Task: estimate the r2SCAN result for Mg2Co3In (No. 65) (at the lattice parameters of Mg2Rh3In).
Answer: total magnetic moment per atom 0.83 μB/atom

Task: estimate the r2SCAN result for Sc2CoAg (No. 123) (at 3 GPa).
Answer: total magnetic moment per atom 0.16 μB/atom

Task: estimate the PBEsol+U result for TmBi2O4Br (P4/mmm) (+1.5% biaxial strain in the (001) plane).
Answer: total magnetic moment per atom 0.25 μB/atom

Task: estimate the r2SCAN result for CrNiSe2 (No. 162) (remark: not the ground state; doubtful).
Answer: total magnetic moment per atom 1.01 μB/atom

Q: What does BLYP give for RuRh2In (No. 225)?
A: The total magnetic moment per atom is 0.72 μB/atom.

Task: estimate the SCAN result for stannite-type Cu2MnGeSe4.
Answer: total magnetic moment per atom 0.62 μB/atom

Task: estimate the PBEsol result for Fe3Pd2 (No. 139).
Answer: total magnetic moment per atom 1.73 μB/atom

Q: What does r2SCAN give for VPd3 (R-3m)?
A: The total magnetic moment per atom is 0.37 μB/atom.

Task: estimate the r2SCAN result for Sm6IrO12 (No. 148) (at the lattice parameters of La6IrO12) (remark: doubtful).
Answer: total magnetic moment per atom 1.42 μB/atom

Q: What does PBEsol give for FeIr7 (No. 225) (at 10 GPa) (remark: not the ground state)?
A: The total magnetic moment per atom is 0.36 μB/atom.

Task: estimate the SCAN+rVV10 result for Rb4RuO4 (No. 12) (under +2.25% shear between [100] and [010]).
Answer: total magnetic moment per atom 0.22 μB/atom

Task: estimate the vdW-DF2 result for Heusler MnIr2Al (Fm-3m).
Answer: total magnetic moment per atom 1.00 μB/atom

Task: estimate the mBEEF result for GdCo2Si2 (No. 123) (at the lattice parameters of GdIr2Si2).
Answer: total magnetic moment per atom 0.16 μB/atom

Q: What does HSEsol give for MnSeF (No. 156) (under +2.25% shear between [11-20] and [1-100])?
A: The total magnetic moment per atom is 1.33 μB/atom.

Task: estimate the HSE06 result for Co4Ni5PtCu2 (No. 139).
Answer: total magnetic moment per atom 1.02 μB/atom

Q: What does WC give for Ti3WAu2 (No. 123) (remark: doubtful)?
A: The total magnetic moment per atom is 0.15 μB/atom.

Q: What does optB88-vdW give for RuCo2Ni2 (No. 12)?
A: The total magnetic moment per atom is 0.81 μB/atom.

Q: What does r2SCAN-L give for MnFeAl2 (P4/mmm) (-1% biaxial strain in the (100) plane)?
A: The total magnetic moment per atom is 0.63 μB/atom.
In experiments on unstrained MnFeAl2 (alloy, Pm-3m), the saturation moment per atom is 0.44 μB (2 K, SQUID).

Q: What does PBEsol give for VRuIr2O8 (Immm)?
A: The total magnetic moment per atom is 0.04 μB/atom.

Q: What does HSE06 give for Cu3Co (No. 47)?
A: The total magnetic moment per atom is 0.48 μB/atom.

Task: estimate the AM05 result for Ta2Ti3C2N3 (P3m1) (on the lattice of Ta2Mo3C2N3).
Answer: total magnetic moment per atom 0.04 μB/atom

Task: estimate the optPBE-vdW result for FeRh3Al2 (P4/mmm) (-1.5% uniaxial strain along [100]).
Answer: total magnetic moment per atom 0.67 μB/atom

Task: estimate the PBEsol result for Ti2CoIr2CuGa2 (No. 115).
Answer: total magnetic moment per atom 0.15 μB/atom

Q: What does r2SCAN give for Ni3Si (No. 139) (at the lattice parameters of Ni3Ge)?
A: The total magnetic moment per atom is 0.00 μB/atom.

Task: estimate the PBEsol+SOC result for YMnRuSi2 (I-4m2).
Answer: total magnetic moment per atom 0.53 μB/atom

Task: estimate the LDA result for MnAl (No. 221) ((110) in-plane biaxial strain of -0.8%).
Answer: total magnetic moment per atom 0.89 μB/atom

Q: What does MS1 give for Cs2VI3F (No. 71) (under uniaxial strain of +2% in the [010] direction)?
A: The total magnetic moment per atom is 0.43 μB/atom.

Task: estimate the BEEF-vdW result for Mg3CoMn6O16 (No. 156) (remark: not the ground state).
Answer: total magnetic moment per atom 0.81 μB/atom

Task: estimate the r2SCAN+SOC result for NiSnF6 (No. 148).
Answer: total magnetic moment per atom 0.25 μB/atom

Task: estimate the MN15-L result for Rb2MnCl4Br2 (I4/mmm).
Answer: total magnetic moment per atom 0.33 μB/atom

Q: What does AM05+SOC give for CeCoSi2 (No. 63)?
A: The total magnetic moment per atom is 0.11 μB/atom.

Q: What does LDA give for TaRhAuMn (No. 119)?
A: The total magnetic moment per atom is 0.00 μB/atom.